formula  space group  case  method  remark  result  experiment
tetragonal SnSb (tin antimonide)  I-4m2, tetragonal  (100)-oriented surface, 5.9 Å thick film  DFT-PBE  -  density of states N(E) averaged over approximately E_F ± 0.2 eV 0.509 states/eV per atom  -
monoclinic Sb4Se3Te3  Pm, monoclinic  -  PBE+D3(BJ)  -  a 7.188 Å; unit-cell edge length b 4.152 Å; c-axis length 10.05 Å  -
orthorhombic NbTaSi2 (niobium tantalum silicide)  Pmm2, orthorhombic  Ga at the Si position (next to 2 Nb, 6 Si and 4 Ta), Ga doping level: 25%  DFT (r2SCAN)  -  density of states N(E) averaged over approximately E_F ± 0.4 eV 0.370 states/eV per atom  -
cubic intermetallic TiNbCo4  F-43m, cubic  Ru at the Co position, substitution level 1/16  MACE-MPA-0 (machine-learned potential)  -  energy of substitution 0.1 eV  -
InGa4P5  R3m  (11-20) surface, 3.9 Å film  LAK  -  ionization energy 5.9 eV  -
ScZrCo4  F-43m  neutral Sc-on-Co antisite, 24-atom cell  DFT-PBEsol  -  density of states N(E) averaged over approximately E_F ± 0.4 eV 1.192 states/eV per atom  -
trigonal PbSiN2  P3m1, trigonal  -  HSE06@PBE  -  theoretical band gap 1.4 eV  -
HfPt2Se6  C2/m  sheet, 1 layer  DFT-PBE  -  ionization energy 5.3 eV  -
trigonal Hf2ZrS6 (hafnium zirconium sulfide)  P-31m, trigonal  2D sheet, 4 monolayers  HSE06@PBE  -  theoretical minimum direct band gap 2.542 eV  -
rhombohedral Zr2CSe  R-3m, rhombohedral  -  DFT-PBEsol  doubtful  density of states N(E) averaged over approximately E_F ± 0.4 eV 0.313 states/eV per atom  -
antifluorite Li2S  Fm-3m  -  DFT (r2SCAN)  -  static relative permittivity 7  -
CdSe (cadmium selenide)  -  (110) slab, thickness t ≈ 13 Å  HSE06@PBE  -  electron affinity χ 4.4 eV  -
orthorhombic Ta2O5 (tantalum oxide)  Cmmm, orthorhombic  (010)-oriented surface, 13.0 Å thick film  DFT (r2SCAN)  -  electron affinity χ 4.5 eV  Ta2O5 (phase not stated): electron affinity = 3.3 eV
GaN (gallium nitride)  -  (110) slab, thickness t ≈ 8 Å  DFT (r2SCAN)  -  ionization energy 6.0 eV  -
Hf3SSe2Te3  -  neutral Se antisite on the Te site (site 3 of 3) in a sheet, periodic cell with 27 atoms  DFT-PBE  -  vertical distance between the top and bottom atoms 3.425 Å; average outward displacement of the defect's nearest neighbors -0.029 Å; largest atomic shift in the host crystal 0.042 Å  -
Ge5SSe2Te2  Cm  -  DFT-PBEsol  -  a 28.54 Å; unit-cell edge length b 3.991 Å; c-axis length 4.127 Å; crystallographic density D_x 5.743 g/cm3; average nearest-neighbour interatomic distance 2.662 Å; angle β between the conventional lattice vectors a and c 96.11 deg  -
trigonal WMoN2 (tungsten molybdenum nitride)  P3m1, trigonal  neutral missing Mo atom (site 2 of 2), periodic cell with 32 atoms  DFT (LDA)  -  average outward displacement of the defect's nearest neighbors 0.002 Å; largest atomic shift in the host crystal 0.101 Å  -
orthorhombic AgNO2  Imm2, orthorhombic  C at the N position, substitution level 1/8  DFT (LDA)  doubtful: it includes the strain energy of another functional's geometry  energy of substitution -0.2 eV  -
monoclinic ZrSnS4 (zirconium tin sulfide)  P2/m, monoclinic  2D sheet, 1L  DFT (LDA)  doubtful: the gap is so narrow that the bands may be crossed or inverted  theoretical band gap 0.1 eV  -
hexagonal CdS (cadmium sulfide)  P63mc, hexagonal  (10-10)-oriented surface, 3.6 Å thick film  DFT-PBEsol  -  electron affinity χ 4.0 eV  CdS (wurtzite, P63mc): electron affinity = 4.73 eV
trigonal Pt3TeSe5  P3m1, trigonal  -  DFT (LDA)  -  density of states N(E) averaged over approximately E_F ± 0.4 eV 0.327 states/eV per atom  -
cubic Cu4ICl3  P-43m, cubic  -  DFT-PBEsol  doubtful: differences from other cells or methods may come from unequal k-meshes, smearings or other settings  average electronic part of the relative permittivity 6.295  -
intermetallic IrRh5  -  (100) slab, around 13 Å thick, {111} surface in the parent cubic setting, substitutional Cu on the outermost Rh sites  DFT-PBE  -  E_vac − E_F 4.8 eV  -
(11-20)-oriented hexagonal CdZnPF surface  P-6m2, hexagonal  8.1 Å thick film  DFT-PBEsol  -  ionization energy 5.0 eV  -
monoclinic GeSiO4  P21, monoclinic  -  DFT-PBEsol  -  average distance from Ge to its 4 nearest neighbors 1.749 Å  -
(100)-oriented t-HfO2 surface  -  3.6 Å thick film  optB88-vdW  -  electron affinity χ 2.6 eV  HfO2 (phase not stated): electron affinity = 2.7 eV
(001)-oriented orthorhombic NiGe surface  Pnma, orthorhombic  8.6 Å thick film  DFT (LDA)  doubtful  density of states N(E) averaged over approximately E_F ± 0.2 eV 0.493 states/eV per atom  -
(110)-oriented cubic intermetallic InGa surface  Pm-3m, cubic  7.5 Å thick film  LDA (VWN)  doubtful: it includes the strain energy of another functional's geometry  surface energy per unit area 0.5 J m-2  -
trigonal Rb5CuSe3 (rubidium copper selenide)  P31m, trigonal  Te at the Se position, substitution level 1/9  PBE+D3(BJ)  -  theoretical largest E_g near the Fermi energy 0.462 eV; theoretical occupied-unoccupied gap 0.462 eV  -
(101)-oriented tetragonal intermetallic ZnIn2 surface  I4/mcm, tetragonal  10.9 Å thick film  PET-OMat-S (machine-learned potential)  -  surface energy per unit area 0.4 J m-2  -
orthorhombic InGaN2 (indium gallium nitride)  Pmc21, orthorhombic  (010)-oriented surface, 5.8 Å thick film  PBE0@PBE  -  theoretical band gap 2.5 eV  In0.5Ga0.5N (alloy, wurtzite, P63mc): band gap = 1.75 eV (film, 295 K, optical absorption)
trigonal ZrSeTe  P3m1, trigonal  neutral missing Se atom, 27-atom supercell, elemental reference states  MACE-MPA-0 (machine-learned potential)  doubtful: it includes the strain energy of another functional's geometry  formation enthalpy 2.5 eV  -